Calculated properties

MoVSi [Ima2, orthorhombic] by PET-MAD-S 1.6 (machine-learned potential) (remark: without LO-TO splitting) => highest phonon wavenumber at q = 0 (without LO–TO splitting) 478 cm⁻¹
TiMnCu2S2Se2 [Fmm2, orthorhombic] by r2SCAN meta-GGA (remark: not the ground state; doubtful) => electron effective mass m* 0.80 m_e
Sn2Cu5 [P4/mmm, tetragonal] by OFR2 => DOS within ~0.2 eV of E_F 0.313 states/eV per atom
InAl3N4 [P3m1] by HSE06 hybrid DFT => calculated energy gap 2.59 eV
Li2TiF6 [P-31m] by HSE06 hybrid DFT => formation energy from the elements -3.40 eV per atom
Co4PtAl5 [P4/mmm], +2.25% shear strain between [110] and [001] by DFT (PBEsol) => DOS within ~0.2 eV of E_F 0.348 states/eV per atom, strain energy per atom 2.362 meV atom⁻¹, shear stress τ 2.834 GPa
SrCa2Au3 [P4/mmm] by HSE06 hybrid DFT => average volume per atom 25.6 Å³/atom
YCsS2 [R-3m, rhombohedral] by DFT (PBEsol) => lowest zone-center optical phonon frequency (negative if imaginary) 63.57 cm⁻¹, average κ_L at 300 K 3.503 W/m·K, in-plane (⊥ c) lattice thermal conductivity at 300 K 3.892 W/m·K, c-axis κ_lat at 300 K 2.725 W/m·K, mean κ_lat of the monoisotopic crystal at T = 300 K 3.512 W/m·K
BaSiS3 [C2/m] by MACE-MPA-0 (machine-learned potential) => Hill shear modulus 9.46 GPa, Young's modulus E in the Hill approximation 25.42 GPa, Poisson's ratio (Voigt–Reuss–Hill average) 0.344, v_L (polycrystal) 3.498 km s⁻¹, shear sound speed (polycrystalline) 1.708 km s⁻¹, θ_D from the mean sound velocity 190.9 K
Co2LaSi2 [Fmmm, orthorhombic] by SevenNet-0 (machine-learned potential) => maximum zone-centre phonon frequency ω_max of the modelled cell 357.2 cm⁻¹
Ga5Hf [Cmmm, orthorhombic] by r2SCAN meta-GGA => average volume per atom 17.1 Å³/atom
Zn2CdMgO4 [I-4m2, tetragonal], (001) biaxial strain, ε_∥ = +3%, ε_⊥ = 0 by DFT (PBEsol) => strain energy per atom 16.89 meV atom⁻¹, half-trace of the in-plane stress tensor (compression negative) 8.573 GPa
Ti4AsPS4 [P2/m, monoclinic] by rVV10 => average volume per atom 18.6 Å³/atom
ZnCd4Se2Te3 [R3m, rhombohedral] by SG4 => average volume per atom 30.5 Å³/atom
ZnMn3C [Pm-3m, cubic], +2.4% biaxial strain parallel to (110) by MS-B86bl => DOS within ~0.2 eV of E_F 0.426 states/eV per atom, degree of spin polarisation around E_F -13.99 %, largest local magnetic moment (spin contribution) 3.368 μ_B, half-trace of the in-plane stress tensor (compression negative) 5.683 GPa [experimental value: unstrained ZnMn3C (Pm-3m): ordered moment = 1.3 μB (powder, for Mn, 295 K, neutron diffraction)]
CoIrZrMg [F-43m, cubic], +3% biaxial strain parallel to (110) by DFT-LDA => DOS within ~0.2 eV of E_F 0.385 states/eV per atom, average band velocity magnitude at E_F 3.320 10⁵ m/s
InAg3 [I4/mmm, tetragonal] by r2SCAN meta-GGA => average volume per atom 18.3 Å³/atom [experimental value: InAg3 (Pm-3m): volume = 17.79 Å³/atom (diffraction)]
In3O2 [R-3m, rhombohedral] by PET-OMAD-S (machine-learned potential) => average volume per atom 17.7 Å³/atom
Cu2BaSb2 [P4/nmm, tetragonal] by AM05 => formation energy from the elements -0.49 eV per atom
Ag2HgSnS3Se [Cm] by HSE06 hybrid DFT => calculated smallest direct gap 0.834 eV
Al3Co4Mo [P4/mmm, tetragonal] by SevenNet-0 (machine-learned potential) => compression modulus 199 GPa
Mg3CdSe2STe [Cm, monoclinic] by DFT (PBEsol) => compression modulus 47 GPa
Cu2TlCsBr3Cl [P1, triclinic], +2.4% biaxial strain parallel to (001) by r2SCAN meta-GGA => strain energy per atom 1.746 meV atom⁻¹, half-trace of the in-plane stress tensor (compression negative) 0.313 GPa
GaInO2 [P3m1, trigonal] by r²SCAN+D3(BJ) => mass density 6.163 g/cm³, nearest-neighbor distance averaged over all atoms 2.022 Å, lattice parameter a 3.256 Å, c 12.71 Å, average nearest-neighbor distance at the 3-coordinate O site 2.022 Å
Ir2MnTa [I-4m2, tetragonal] by rMS-RPBEl (remark: not the ground state) => average volume per atom 14.5 Å³/atom
NiIrSr2 [R3m, rhombohedral] by r²SCAN+D3(BJ) => average volume per atom 29.8 Å³/atom
LiNa2N9 [C2/m, monoclinic] by optB86b-vdW => calculated energy gap 3.81 eV
LiTe [P-1, triclinic] by DFT (PBEsol) (remark: without LO-TO splitting) => highest phonon wavenumber at q = 0 (without LO–TO splitting) 316 cm⁻¹
AlPS4 [I-4] by DFT (PBEsol) => electron effective mass m* 0.72 m_e
AlMgCu6 [Fm-3m, cubic], using the Pt6MgAl cell parameters by DFT (PBEsol) => DOS within ~0.2 eV of E_F 0.339 states/eV per atom
RbBr2 [C2/m] by HSE06 hybrid DFT => maximum zone-centre phonon frequency ω_max of the modelled cell 232.5 cm⁻¹
KC2O2 [C2/m, monoclinic] by DFT-LDA => calculated smallest direct gap 2.594 eV